DFT-HSE06 run on MgCoGa (space group P4/nmm) finished: calculated energy band gap = 0.00 eV
DFT-PBEsol run on Mn5Ga (space group Cmmm), (001) biaxial strain, ε∥ = +1%, ε⊥ = 0 finished: calculated energy band gap = 0.00 eV
SevenNet-l3i5 (machine-learned potential) run on Pb2HgS2Cl2 (space group C2/m) finished: V/N = 32.3 Å3/atom
DFT-PBEsol run on InGaAl5P7 (space group R3m) finished: ΔEf = -0.49 eV per atom
DFT-HSE06 run on In3Al4P4As3 (space group R3m), external pressure of 6 GPa finished: V/N = 22.0 Å3/atom
GLLB-SC run on cadmium silicon phosphide (space group I-42d), -2.4% axial strain along [110] at fixed cross-section finished: orientationally averaged effective hole mass (harmonic average) = 0.339 m0; vs experiment: unstrained CdSiP2 (chalcopyrite, I-42d): hole mass = 0.7 m_e
PET-MAD-S 1.6+D3(BJ) (machine-learned potential) run on NaCdF3 (space group Pm-3m) (remark: without LO-TO splitting) finished: highest-frequency Γ mode without LO–TO splitting = 492 cm⁻¹
DFT-r2SCAN run on Hf2Au2Al3Ga (space group Fmmm) finished: ΔEf = -0.51 eV per atom
DFT-PBEsol run on lanthanum dicarbide (space group C2/c) finished: V/N = 16.6 Å3/atom; vs experiment: LaC2 (I4/mmm): volume = 16.95 Å³/atom (diffraction)
rVV10 run on C8H6Te2 (space group P21/c) finished: ΔEf = 0.15 eV per atom
DFT-PBEsol run on HgBeS2 (space group R3m) finished: orientationally averaged effective hole mass (harmonic average) = 0.332 m0, polycrystalline shear modulus in the Voigt-Reuss-Hill approximation = 28.71 GPa, E_VRH = 75.80 GPa, single-crystal elastic constant C11 = 94.96 GPa, single-crystal elastic constant C12 = 43.35 GPa
DFT-PBEsol run on Cd2SnGeP4 (space group C2) finished: a = 8.207 Å, b-axis length = 11.21 Å, unit-cell parameter c = 5.805 Å, ρ = 4.749 g/cc, avg. NN distance rNN = 2.413 Å
PET-OMat-S+D3(BJ) (machine-learned potential) run on SbPOCl8 (space group Pnma) finished: V/N = 26.6 Å3/atom; vs experiment: volume = 26.86 Å³/atom (diffraction)
DFT-PBEsol run on SrSbO3 (space group C2/m) finished: k at 193 nm = 1.158
DFT-HSE06 run on strontium aluminum niobate (space group Fm-3m), biaxially strained by +3% in the (001) plane finished: electron effective mass = 0.93 m0
DFT-HSE06 run on Ta2Ru (space group C2/m), +2.4% uniaxial strain along [100], other dimensions held finished: density of states within about 0.2 eV of the Fermi energy = 0.477 states/eV per atom, E(ε) − E(0) = 9.534 meV/atom, longitudinal stress in uniaxial tension (+) or compression (−) = 7.380 GPa